Calculated properties

wurtzite BAs, (0001)-plane biaxial strain: -2%; HSE06@PBE; calculated energy band gap 1.82 eV; vs experimental value: unstrained BAs (cubic (zinc blende), F-43m): band gap 1.82 eV (single crystal, 300 K, UV-visible absorption)
TeMoO6 [P4/mbm]; hybrid DFT (HSE06); calculated energy band gap 1.40 eV
NbHfCaSrO6 [F-43m]; PW91; calculated energy band gap 0.00 eV
GaP [R-3m], (10-10)-plane biaxial strain: -2.4%; HSE06@PBE; calculated energy band gap 1.43 eV; vs experimental value: unstrained GaP (phase not stated): band gap 2.24 eV (indirect, fundamental absorption edge)
GeSi3 [R3m], +2% equibiaxial strain in (0001), other strain components zero; GFN1-xTB (tight binding); calculated energy band gap 0.35 eV
CuAgIn5Sn [P4mm], at 1 GPa; DFT (LDA); calculated energy band gap 0.00 eV
NbTaNa2O6 [R3]; PBE0@PBE; calculated energy band gap 5.25 eV
Al2IrRh [P4/mmm]; DFT (PBEsol); calculated energy band gap 0.00 eV